Task: estimate the r²SCAN+D3 result for cubic Y$_{2}$O$_{3}$ (Ia$\bar{3}$).
Answer: aggregate shear modulus 66.3 GPa, polycrystalline Young's modulus E 174 GPa, Poisson's ratio of a randomly oriented polycrystal 0.309, C$_{11}$ 225 GPa, C$_{12}$ 115 GPa and C$_{13}$ 115 GPa
In the lab, it shows a shear modulus of 66.3 GPa (single crystal, 295 K, Brillouin spectroscopy), a Young's modulus of 175 GPa (bixbyite), a Poisson's ratio of 0.298 (293 K), a C11 of 233 GPa (cubic, single crystal, 298 K) and a C12 of 101 GPa (cubic, single crystal, 298 K).

Task: estimate the DFT-LDA result for cubic CoS$_{2}$ (Pa$\bar{3}$).
Answer: aggregate shear modulus 104 GPa, polycrystalline Young's modulus E 258 GPa, Poisson's ratio of a randomly oriented polycrystal 0.240, C$_{11}$ 352 GPa, C$_{12}$ 71.7 GPa and C$_{13}$ 71.7 GPa

Q: What does BLYP give for O'3-NaNiO$_{2}$?
A: The aggregate shear modulus is 60.3 GPa, the polycrystalline Young's modulus E is 150 GPa, the Poisson's ratio of a randomly oriented polycrystal is 0.243, the C$_{11}$ is 128 GPa, the C$_{12}$ is 74.6 GPa and the C$_{13}$ is 45.0 GPa.

Q: What does revTPSS give for cubic Be$_{3}$Mn$_{4}$Si$_{3}$O$_{12}$S (P$\bar{4}$3n)?
A: The aggregate shear modulus is 41.4 GPa, the polycrystalline Young's modulus E is 111 GPa, the Poisson's ratio of a randomly oriented polycrystal is 0.338, the C$_{11}$ is 157 GPa, the C$_{12}$ is 92.9 GPa and the C$_{13}$ is 92.9 GPa.

Q: What does PBE+D3 give for rutile SnO$_{2}$ (P4$_{2}$/mnm)?
A: The aggregate shear modulus is 85.7 GPa, the polycrystalline Young's modulus E is 222 GPa, the Poisson's ratio of a randomly oriented polycrystal is 0.296, the C$_{11}$ is 219 GPa, the C$_{12}$ is 154 GPa and the C$_{13}$ is 135 GPa.
In experiments on it, the shear modulus is 98 GPa (polycrystal, ultrasonic), the Young's modulus is 263 GPa (298 K), the Poisson's ratio is 0.291 (polycrystal, 293 K), the C11 is 261.7 GPa (single crystal), the C12 is 177.2 GPa (single crystal) and the C13 is 155.5 GPa (cassiterite (rutile structure), 298 K).

Task: estimate the LAK result for α-AgGaO$_{2}$ (R$\bar{3}$m).
Answer: aggregate shear modulus 42.8 GPa, polycrystalline Young's modulus E 117 GPa, Poisson's ratio of a randomly oriented polycrystal 0.365, C$_{11}$ 248 GPa, C$_{12}$ 82.8 GPa and C$_{13}$ 63.2 GPa

Task: estimate the DFT (PBE) result for B1 HfC.
Answer: aggregate shear modulus 182 GPa, polycrystalline Young's modulus E 433 GPa, Poisson's ratio of a randomly oriented polycrystal 0.192, C$_{11}$ 499 GPa, C$_{12}$ 102 GPa and C$_{13}$ 102 GPa
Measurements on HfC (Fm-3m) find a shear modulus of 195 GPa (B1 NaCl, 298 K), a Young's modulus of 428 GPa (nanoindentation), a Poisson's ratio of 0.18 (cubic), a C11 of 500 GPa (B1 NaCl, 298 K) and a C12 of 114 GPa (B1 NaCl, 298 K).

Task: estimate the HSEsol result for C49 ZrSi$_{2}$ (remark: perhaps far from converged in the k-mesh).
Answer: aggregate shear modulus 111 GPa, polycrystalline Young's modulus E 264 GPa, Poisson's ratio of a randomly oriented polycrystal 0.191, C$_{11}$ 268 GPa, C$_{12}$ 85.9 GPa and C$_{13}$ 99.8 GPa
In experiments on it, the Young's modulus is 259.97 GPa and the Poisson's ratio is 0.22.

Q: What does PBE+D3 give for tetragonal GdVO$_{4}$ (I4$_{1}$/amd)?
A: The aggregate shear modulus is 45.3 GPa, the polycrystalline Young's modulus E is 122 GPa, the Poisson's ratio of a randomly oriented polycrystal is 0.341, the C$_{11}$ is 231 GPa, the C$_{12}$ is 44.4 GPa and the C$_{13}$ is 81.4 GPa.

Task: estimate the vdW-DF2 result for cubic CaB$_{6}$ (Pm$\bar{3}$m).
Answer: aggregate shear modulus 85.9 GPa, polycrystalline Young's modulus E 216 GPa, Poisson's ratio of a randomly oriented polycrystal 0.255, C$_{11}$ 420 GPa, C$_{12}$ 10.6 GPa and C$_{13}$ 10.6 GPa
As measured, it has a Young's modulus of 451 GPa (298 K).

Q: What does vdW-DF3-opt2 give for EuB6 (Pm-3m)?
A: The aggregate shear modulus is 108 GPa, the polycrystalline Young's modulus E is 264 GPa, the Poisson's ratio of a randomly oriented polycrystal is 0.223, the C$_{11}$ is 448 GPa, the C$_{12}$ is 14.6 GPa and the C$_{13}$ is 14.6 GPa.
Measurements on it find a C11 of 415 GPa (single crystal, 200 K, ultrasonic) and a C12 of 42 GPa (single crystal, 200 K, ultrasonic).

Task: estimate the r²SCANh result for rock-salt EuO.
Answer: aggregate shear modulus 64.2 GPa, polycrystalline Young's modulus E 159 GPa, Poisson's ratio of a randomly oriented polycrystal 0.239, C$_{11}$ 208 GPa, C$_{12}$ 48.0 GPa and C$_{13}$ 48.0 GPa
In the lab, EuO (Fm-3m) shows a C11 of 192 GPa (78 K) and a C12 of 42 GPa (ultrasonic velocity).

Task: estimate the rev-vdW-DF2 result for NaCl-type YS.
Answer: aggregate shear modulus 45.8 GPa, polycrystalline Young's modulus E 119 GPa, Poisson's ratio of a randomly oriented polycrystal 0.301, C$_{11}$ 250 GPa, C$_{12}$ 25.1 GPa and C$_{13}$ 25.1 GPa
Experiment gives it a shear modulus of 48.88 GPa (single crystal, isotropic average of ultrasonic single-crystal elastic constants), a Young's modulus of 125.5 GPa (single crystal, isotropic average of ultrasonic single-crystal elastic constants), a Poisson's ratio of 0.284 (single crystal, isotropic average of ultrasonic single-crystal elastic constants), a C11 of 250 GPa and a C12 of 20 GPa.

Task: estimate the optB86b-vdW result for chalcopyrite ZnGeP$_{2}$.
Answer: aggregate shear modulus 49.4 GPa, polycrystalline Young's modulus E 122 GPa, Poisson's ratio of a randomly oriented polycrystal 0.239, C$_{11}$ 124 GPa, C$_{12}$ 54.8 GPa and C$_{13}$ 56.2 GPa

Q: What does PBE+D3 give for spinel MnV$_{2}$O$_{4}$ (remark: D3 may have made this false)?
A: The aggregate shear modulus is 41.2 GPa, the polycrystalline Young's modulus E is 114 GPa, the Poisson's ratio of a randomly oriented polycrystal is 0.389, the C$_{11}$ is 223 GPa, the C$_{12}$ is 147 GPa and the C$_{13}$ is 147 GPa.

Task: estimate the HSE06+D3 result for matlockite-type SrClF (P4/nmm).
Answer: aggregate shear modulus 29.0 GPa, polycrystalline Young's modulus E 74.3 GPa, Poisson's ratio of a randomly oriented polycrystal 0.281, C$_{11}$ 96.3 GPa, C$_{12}$ 30.3 GPa and C$_{13}$ 43.0 GPa
Experiment gives SrClF (P4/nmm) a C11 of 93.8 GPa (ultrasonic and Brillouin scattering) and a C12 of 29.6 GPa (ultrasonic and Brillouin scattering).

Q: What does DFT (PBE) give for hematite (Fe$_{2}$O$_{3}$)?
A: The aggregate shear modulus is 68.4 GPa, the polycrystalline Young's modulus E is 181 GPa, the Poisson's ratio of a randomly oriented polycrystal is 0.323, the C$_{11}$ is 282 GPa, the C$_{12}$ is 136 GPa and the C$_{13}$ is 111 GPa.
In experiments on Fe2O3 (R-3c), the shear modulus is 93 GPa (trigonal, polycrystal, 293 K, isotropic average from single-crystal data), the Young's modulus is 200 GPa (hematite, approximate), the Poisson's ratio is 0.28 (hematite, isotropic polycrystalline average) and the C11 is 355.9 GPa (single crystal, 298 K, ultrasonic).

Task: estimate the rVV10 result for ZnGa$_{2}$O$_{4}$ spinel.
Answer: aggregate shear modulus 75.7 GPa, polycrystalline Young's modulus E 197 GPa, Poisson's ratio of a randomly oriented polycrystal 0.304, C$_{11}$ 230 GPa, C$_{12}$ 136 GPa and C$_{13}$ 136 GPa
When ZnGa2O4 (Fd-3m) is measured, the Young's modulus is 227 GPa (polycrystal).

Q: What does DFT (PBE) give for cubic Mn$_{5}$Si$_{3}$O$_{12}$ (Ia$\bar{3}$d)?
A: The aggregate shear modulus is 46.0 GPa, the polycrystalline Young's modulus E is 124 GPa and the Poisson's ratio of a randomly oriented polycrystal is 0.344.

Q: What does B3LYP give for skutterudite LaRu$_{4}$Sb$_{12}$?
A: The aggregate shear modulus is 51.2 GPa, the polycrystalline Young's modulus E is 130 GPa, the Poisson's ratio of a randomly oriented polycrystal is 0.267, the C$_{11}$ is 189 GPa, the C$_{12}$ is 44.5 GPa and the C$_{13}$ is 44.5 GPa.
In experiments on it, the C11 is 167.6 GPa (single crystal, 77 K, ultrasound).

Task: estimate the BLYP result for pyrite-type PtSb2 (Pa-3).
Answer: aggregate shear modulus 45.4 GPa, polycrystalline Young's modulus E 115 GPa, Poisson's ratio of a randomly oriented polycrystal 0.264, C$_{11}$ 168 GPa, C$_{12}$ 37.5 GPa and C$_{13}$ 37.5 GPa
When it is measured, the C11 is 260 GPa (pyrite, single crystal, 298 K, ultrasonic pulse-echo) and the C12 is 68 GPa (pyrite, single crystal, 298 K, ultrasonic pulse-echo).

Task: estimate the MS2 result for Ti$_{2}$SnC MAX phase.
Answer: aggregate shear modulus 100 GPa, polycrystalline Young's modulus E 245 GPa, Poisson's ratio of a randomly oriented polycrystal 0.225, C$_{11}$ 281 GPa, C$_{12}$ 86.4 GPa and C$_{13}$ 80.7 GPa
Measurements on Ti2SnC (P63/mmc) find a shear modulus of 83.9 GPa, a Young's modulus of 207.4 GPa and a Poisson's ratio of 0.24.

Task: estimate the r²SCAN+D3 result for body-centered cubic Mo.
Answer: aggregate shear modulus 132 GPa, polycrystalline Young's modulus E 342 GPa, Poisson's ratio of a randomly oriented polycrystal 0.298, C$_{11}$ 509 GPa, C$_{12}$ 168 GPa and C$_{13}$ 168 GPa
As measured, it has a shear modulus of 123 GPa (treated as isotropic solid), a Young's modulus of 320 GPa (bcc, 293 K), a Poisson's ratio of 0.293 (bcc, 298 K), a C11 of 460 GPa (bcc, single crystal, 298 K) and a C12 of 176 GPa (bcc).

Q: What does PBE+D3 give for B1 NaBr?
A: The aggregate shear modulus is 13.6 GPa, the polycrystalline Young's modulus E is 34.1 GPa, the Poisson's ratio of a randomly oriented polycrystal is 0.258, the C$_{11}$ is 51.8 GPa, the C$_{12}$ is 9.3 GPa and the C$_{13}$ is 9.3 GPa.
As measured, NaBr (Fm-3m) has a shear modulus of 11 GPa (cubic, polycrystal, 293 K), a Young's modulus of 29 GPa, a Poisson's ratio of 0.26 (cubic, 293 K, polycrystal average from single-crystal data), a C11 of 39.7 GPa (cubic, single crystal, 300 K) and a C12 of 9.7 GPa (rock-salt, single crystal, 293 K).